DFT results

- Ta5Pd (P4/mmm), (110) surface, 9.3 Å film: HSE06 (remark: doubtful: it includes the strain energy of another functional's geometry) surface energy 2.57 J m-2
- PbSnTe₂(112̄0) surface (R3̄m, rhombohedral), 11.2 Å thick film: SCAN ionisation energy 4.50 eV
- BaCoP₂O₇ (P1̄, triclinic), phosphorus-site silicon (site 1 of 2), 1 in every 12 substituted: HSE06 calculated energy gap between occupied and unoccupied states 0.752 eV, total spin magnetic moment of the cell 19 μB, highest spin magnetic moment among all atomic sites 3.119 μB
- MgZn2HgSTe3 (Pm): PBEsol bulk elastic modulus 47 GPa
- akimotoite (MgSiO3) (R-3), Ir substituting for Si, 1 in 14: LDA total spin magnetic moment of the cell 0.999 μB, highest spin magnetic moment among all atomic sites 0.620 μB
- LaCu₂Zn₄(101) surface (I4/mmm, tetragonal), 12.1 Å thick film: PBEsol density of states N(E) averaged over approximately EF ± 0.2 eV 0.495 states/eV per atom
- ZrPd₈ (Immm, orthorhombic): SOGGA density of states N(E) averaged over approximately EF ± 0.4 eV 0.879 states/eV per atom
- Ca2CdPAs (Cmc21): WC calculated band-gap energy 0.98 eV
- L21 NbCo₂Ga, gallium-site indium, 1 in every 8 substituted: PBEsol+DMFT largest persistent d-electron local moment in the paramagnet 0.586 μB, largest unscreened (instantaneous) d-shell local moment 1.701 μB
- HfZr₇S₄ (Cm, monoclinic): r²SCAN calculated band-gap energy 0.00 eV
- Cu₃SbSe₄ (I4̄2m, tetragonal), copper-site arsenic (site 1 of 2), 1 in every 12 substituted: HISS density of states N(E) averaged over approximately EF ± 0.4 eV 0.204 states/eV per atom
- Sr3Zn11 (Immm): HSE06 density of states N(E) averaged over approximately EF ± 0.4 eV 0.346 states/eV per atom
- In₂SeS (Imm2, orthorhombic), neutral interstitial hydrogen atom, 32-atom supercell: HSE06+D3(BJ) calculated maximum bandgap in the neighbourhood of the Fermi energy 1.242 eV, calculated energy gap between occupied and unoccupied states 0.000 eV
- L12 TaRh₃, rhodium-site molybdenum, 1 in every 24 substituted: vdW-DF3-opt2 density of states N(E) averaged over approximately EF ± 0.4 eV 0.644 states/eV per atom
- Ba₅Al₅Sn (P6̄m2, hexagonal), aluminum-site gallium (4-fold site), 1 in every 20 substituted: HSE06 density of states N(E) averaged over approximately EF ± 0.4 eV 0.285 states/eV per atom
- HfTiGe₂O₈ (Imm2, orthorhombic): DD-RSH-CAM calculated maximum bandgap in the neighbourhood of the Fermi energy 4.750 eV, calculated energy gap between occupied and unoccupied states 4.750 eV
- YSc₂Al (P4/mmm, tetragonal), yttrium-site hafnium, 1 in every 8 substituted: OFR2 density of states N(E) averaged over approximately EF ± 0.4 eV 1.225 states/eV per atom
- Sc3ZrCo8 (R3m), Hf substituting for Sc (next to 12 Co, 1 Sc and 3 Zr), 1 in 9: r²SCAN+rVV10 (remark: doubtful: it includes the strain energy of another functional's geometry) substitution energy E_sub -0.11 eV
- InAlS₃ (C2/m, monoclinic): HSE06+D3 atomic volume 23.6 Å³/atom
- germanous oxide (Imm2, orthorhombic), two-dimensional crystal, 4 monolayers: HSE06 calculated minimum direct band gap 3.398 eV, hole eff. mass (directional harmonic avg.) 3.111 m₀
- La₄AgZn₂Al(101̄0) surface (R3̄m, rhombohedral), 7.6 Å thick film: r²SCAN+SOC density of states N(E) averaged over approximately EF ± 0.2 eV 1.058 states/eV per atom
- Sr₃PdSn₃Bi₂ (P31m, trigonal), neutral tin-site vacancy, 27-atom simulation cell, with respect to the elemental phases: HSE06 (remark: doubtful: it includes the strain energy of another functional's geometry) ΔEf 0.44 eV
- Ta₃Al(001) surface (Cmcm, orthorhombic), 9.3 Å thick film: HSE06 (remark: doubtful: it includes the strain energy of another functional's geometry) surface energy 2.51 J m-2
- α-PbO2-type germanium(IV) oxide, germanium-site tantalum, dopant: Ta, 6.25%: optB86b-vdW calculated maximum bandgap in the neighbourhood of the Fermi energy 2.126 eV, calculated energy gap between occupied and unoccupied states 0.000 eV; vs expt.: undoped GeO2 (rutile, P42/mnm): band gap = 4.68 eV (10 K, optical absorption)
- Ti₂MnCo₆As₆ (R3̄, rhombohedral): r²SCAN E_f -0.34 eV per atom
- Rh₃Ni (I4/mmm, tetragonal): r²SCAN (remark: doubtful) elastic constant C44 164.1 GPa, Poisson's ratio (Voigt–Reuss–Hill average) 0.278, longitudinal acoustic velocity (polycrystalline average) 6.094 km s⁻¹, transverse elastic wave velocity in the polycrystal 3.377 km s⁻¹, Debye temperature derived from elastic moduli 475.4 K
- Y₂RuFe₃(101̄0) surface (P6₃/mmc, hexagonal), 13.1 Å thick film: r²SCAN net magnetic moment μ 1.23 Bohr magnetons per atom
- Li₃Nb₂VCo₃Al₃ (Cc, monoclinic): CAM-B3LYP calculated band-gap energy 3.07 eV
- LiBeN (P21/c), (001) surface, 9.4 Å film: r²SCAN+D3(BJ)-ATM surface energy 2.90 J m-2
- MgScAu2 (Fm-3m), neutral Mg-on-Au antisite, 64-atom cell, from the pure elements: r²SCAN+SOC (remark: doubtful: it includes the strain energy of another functional's geometry) ΔEf 1.14 eV
- SrRh₂O₆ (P3̄1m, trigonal): MACE-MPA-0 (machine-learned potential) atomic volume 14.4 Å³/atom
- A15 V₃Au, vanadium-site rhenium, 1 in every 24 substituted: PBEsol density of states N(E) averaged over approximately EF ± 0.4 eV 1.353 states/eV per atom, electron spin polarization in an energy window around EF 1.30 %, total spin magnetic moment of the cell 2.614 μB, highest spin magnetic moment among all atomic sites 0.198 μB